First-principles data

hexagonal boron nitride, -2% uniaxial strain along [1-100] by LDA => volume per atom 9 A^3/atom [measured: unstrained BN (P63/mmc): volume = 9.04 Å³/atom (diffraction)]
NaAgS (space group Pnma), at 8 GPa by PBEsol+D3(BJ) => volume per atom 16 A^3/atom
F$_3$N$_3$Sb$_4$ (space group C2/m), at 6 GPa by LDA => volume per atom 14 A^3/atom
CoAg (space group P3m1), spins alternating (11-20) planes by PBEsol => volume per atom 14 A^3/atom
AlGaN$_3$Sc (space group Imm2), +2% biaxial strain in the (001) plane by PBE => volume per atom 10 A^3/atom
O$_2$PbSTi (space group P4/mmm) by LDA => volume per atom 15 A^3/atom
MgS (space group P63mc) by PBE => volume per atom 23 A^3/atom [measured: MgS (Fm-3m): volume = 17.61 Å³/atom (diffraction)]
Li2Ag (space group P6/mmm) by PET-OMat-S (machine-learned potential) => volume per atom 16 A^3/atom
HgCr2S4 (space group Fd-3m) by PBE => volume per atom 20 A^3/atom
W4S7Se (space group P3m1), at 2 GPa by PBE+D3(BJ) => volume per atom 17 A^3/atom
Fe3CoPt3Ni5 (space group Pmm2), +1% biaxial strain in the (001) plane by PET-OMat-S (machine-learned potential) => volume per atom 13 A^3/atom
B2 AgMg (space group Pm-3m), at 6 GPa by EAM (force field) => volume per atom 18 A^3/atom [measured: AgMg (Pm-3m) at ambient pressure: volume = 18.16 Å³/atom (diffraction)]